Task: estimate the DFT (PBEsol) result for MoMn5Ir2 [#38] ((010) biaxial strain, ε = -0.8%).
Answer: cell volume per atom 12 A^3/atom

Task: estimate the MACE-MPA-0 (machine-learned potential) result for MnCo4 [#166].
Answer: cell volume per atom 11 A^3/atom

Task: estimate the EAM (force field) result for Co2Pt3Ni [C2/m] (-1% biaxial strain in the (001) plane).
Answer: cell volume per atom 13 A^3/atom

Task: estimate the Tersoff (force field) result for Ge7Si3 [#160] (under an applied pressure of 0.5 GPa).
Answer: cell volume per atom 22 A^3/atom

Task: estimate the PET-OMAD-S (machine-learned potential) result for TaSiC2 [#156].
Answer: cell volume per atom 12 A^3/atom

Task: estimate the r2SCAN meta-GGA result for beta-GaN (under an applied pressure of 3 GPa).
Answer: cell volume per atom 11 A^3/atom
In the lab, GaN (P63mc) at ambient pressure shows a volume of 11.52 Å³/atom (diffraction).

Task: estimate the DFT (PBE) result for fluorite-type CoSi2 [Fm-3m].
Answer: cell volume per atom 13 A^3/atom
Measurements on CoSi2 (Fm-3m) find a volume of 12.87 Å³/atom (diffraction).

Task: estimate the RPBE result for BaPdNiAs2 [#119].
Answer: cell volume per atom 22 A^3/atom

Task: estimate the r²SCAN+rVV10 result for ZrWSe4 [#10].
Answer: cell volume per atom 23 A^3/atom

Q: What does DFT (PBE) give for BCT-ZnO?
A: The cell volume per atom is 13 A^3/atom.
In the lab, ZnO (P63mc) shows a volume of 11.90 Å³/atom (293 K, diffraction).

Task: estimate the MACE-MPA-0 (machine-learned potential) result for Cr2WAlN4 [#156].
Answer: cell volume per atom 9 A^3/atom

Q: What does MACE-MPA-0 (machine-learned potential) give for Ru4CoPtNi2 [#123]?
A: The cell volume per atom is 13 A^3/atom.